{"formula": "Sc5PS4", "sg": "Immm", "xc": "MACE-MPA-0 (machine-learned potential)", "remark": "without LO-TO splitting", "highest zone-center phonon frequency [cm⁻¹]": 334}
{"formula": "DyAl3C3", "sg": "P63/mmc", "case": "neutral V_C center (5-fold site), pure-element reservoirs, 42-atom supercell", "xc": "MACE-MPA-0 (machine-learned potential)", "formation energy [eV]": 2.07}
{"formula": "LaRhSb2", "sg": "P4/nmm", "xc": "rev-vdW-DF2", "remark": "doubtful: it includes the strain energy of another functional's geometry", "formation energy [eV per atom]": -0.76}
{"formula": "SrCrMn2F8", "sg": "Cmmm", "case": "(100)-oriented surface, d_slab = 10.5 Å", "xc": "HSEsol", "remark": "not the ground state", "net magnetic moment [μB per atom]": 1.17}
{"formula": "Mg4Pt5Al", "sg": "P4/mmm", "case": "In_Al center, 1 in every 4 substituted", "xc": "HSE06", "density of states within about 0.4 eV of the Fermi level [states/eV per atom]": 0.202}
{"formula": "Mo2Cr2CN3", "sg": "P3m1", "xc": "LDA", "remark": "doubtful: it includes the strain energy of another functional's geometry", "formation energy [eV per atom]": -0.67}
{"formula": "InGaAl3P5", "sg": "Imm2", "case": "(100)-oriented surface, d_slab = 3.9 Å", "xc": "PBEsol", "ionization potential [eV]": 5.61}
{"formula": "scheelite-type LuVO4", "sg": "I41/a", "case": "(101) surface, 9.0 Å film", "xc": "HSE06", "calculated band gap [eV]": 4.72, "experiment": "bulk LuVO4 (I41/amd): band gap = 3.8 eV (single crystal)"}
{"formula": "CoAl5", "sg": "P-3m1", "case": "(10-10)-oriented surface, d_slab = 4.9 Å", "xc": "r2SCAN", "work function [eV]": 4.20}
{"formula": "CdZn2STe2", "sg": "I-4m2", "xc": "PBEsol", "elastic Debye temperature [K]": 216.2}
{"formula": "BaNiGa2", "sg": "R-3m", "case": "(11-20)-oriented surface, d_slab = 8.3 Å", "xc": "SevenNet-0 (machine-learned potential)", "surface energy [J/m²]": 0.66}
{"formula": "wolframite-type MgMoO4", "sg": "P2/c", "case": "Si_Mg center, 25% Si-doped", "xc": "HSE06", "lattice constant a [Å]": 4.566, "lattice constant b [Å]": 5.621, "lattice constant c [Å]": 4.878, "mean distance from the doped site to its 6 nearest neighbours [Å]": 1.863, "change in volume per atom [%]": -3.849}
{"formula": "InGa6Sb7", "sg": "P1", "case": "neutral Ga vacancy (site 1 of 6), 28-atom cell, from the pure elements", "xc": "LDA", "remark": "doubtful: it includes the strain energy of another functional's geometry", "formation energy [eV]": 2.27}
{"formula": "Co2NbGe2", "sg": "I4/mmm", "xc": "PBEsol", "density of states within about 0.4 eV of the Fermi level [states/eV per atom]": 0.754, "shear modulus (Hill average) [GPa]": 78.65, "Young's modulus (Hill average) [GPa]": 208.3, "Poisson's ratio (Hill average)": 0.324, "longitudinal speed of sound in a polycrystal [km/s]": 5.884, "transverse speed of sound in a polycrystal [km/s]": 3.001}
{"formula": "MgVO2", "sg": "I41/amd", "case": "Ti_V center, 1 in every 8 substituted", "xc": "HSE06", "calculated widest gap near the Fermi level [eV]": 2.312, "calculated gap between filled and empty levels [eV]": 2.312, "net spin moment of the cell [μB]": 1, "largest spin moment on one atom [μB]": 2.364}
{"formula": "Hf2CSe", "sg": "R3m", "xc": "HSE06", "density of states within about 0.4 eV of the Fermi level [states/eV per atom]": 0.140}
{"formula": "Pb3TiSn2O9", "sg": "P3m1", "case": "neutral V_Sn center (site 1 of 2), pure-element reservoirs, 30-atom supercell", "xc": "PBEsol", "formation energy [eV]": 9.80}
{"formula": "YFeIrSi2", "sg": "I-4m2", "case": "(100) surface, 4.0 Å film", "xc": "HSE06", "remark": "doubtful: it includes the strain energy of another functional's geometry", "surface energy [J/m²]": 1.51}
{"formula": "Pt2Si3", "sg": "P63/mmc", "case": "Bi_Si center (6-fold site), 16.7% Bi-doped", "xc": "LDA", "density of states within about 0.4 eV of the Fermi level [states/eV per atom]": 0.376}
{"formula": "Sc2Ru3In", "sg": "Cmmm", "case": "(100) surface, 6.6 Å film", "xc": "r2SCAN+D3(BJ)-ATM", "surface energy [J/m²]": 2.23}
{"formula": "Ta3WAl12", "sg": "Immm", "xc": "PET-OMAD-S (machine-learned potential)", "volume [Å³ per atom]": 15.4}
{"formula": "CdVO3", "sg": "Pnma", "xc": "PBEsol", "volume [Å³ per atom]": 13.4, "experiment": "volume = 13.39 Å³/atom (diffraction)"}
{"formula": "ScTlGeCl6", "sg": "P312", "case": "(11-20)-oriented surface, d_slab = 6.7 Å", "xc": "r2SCAN", "ionization potential [eV]": 7.33}
{"formula": "Sc3Pd2Cu", "sg": "P4/mmm", "xc": "HSE06", "density of states within about 0.2 eV of the Fermi level [states/eV per atom]": 0.497}
{"formula": "Ba3LaO4", "sg": "C2/m", "case": "(010)-oriented surface, d_slab = 9.4 Å", "xc": "SevenNet-0 (machine-learned potential)", "surface energy [J/m²]": 0.43}
{"formula": "KCoCl3", "sg": "P63/mmc", "case": "(10-10)-oriented surface, d_slab = 5.9 Å", "xc": "PBEsol", "density of states within about 0.2 eV of the Fermi level [states/eV per atom]": 0.920, "spin polarisation near the Fermi level [%]": -96.83, "largest spin moment on one atom [μB]": 2.455}
{"formula": "RbLiTeCl6", "sg": "P312", "case": "neutral Kr_i center, pure-element reservoirs, 27-atom supercell", "xc": "PBEsol", "formation energy [eV]": 0.44}
{"formula": "Sr2PdZn", "sg": "R3m", "case": "(11-20)-oriented surface, d_slab = 4.4 Å", "xc": "LDA", "remark": "doubtful", "work function [eV]": 1.86}
{"formula": "EuRhAl4Si2", "sg": "P4/mmm", "xc": "PBEsol", "net magnetic moment [μB per atom]": 0.85, "experiment": "saturation moment per atom = 0.875 μB (tetragonal ordered KCu4S3-type, single crystal, 1.8 K, isothermal magnetization)"}
{"formula": "Ag7Cu", "sg": "I4/mmm", "case": "neutral O_i center, supercell size: 32 atoms", "xc": "r2SCAN+rVV10", "density of states within about 0.4 eV of the Fermi level [states/eV per atom]": 0.262}
{"formula": "LaIrAl", "sg": "Pnma", "case": "(010)-oriented surface, d_slab = 4.2 Å", "xc": "r2SCAN", "mean distance to the nearest neighbour [Å]": 2.542, "distance between the film's outermost nuclei [Å]": 3.007, "shortest distance between two atoms [Å]": 2.469}
{"formula": "BaCaAu2", "sg": "P4/mmm", "case": "(110)-oriented surface, d_slab = 10.6 Å", "xc": "HSE06", "remark": "doubtful: it includes the strain energy of another functional's geometry", "surface energy [J/m²]": 0.49}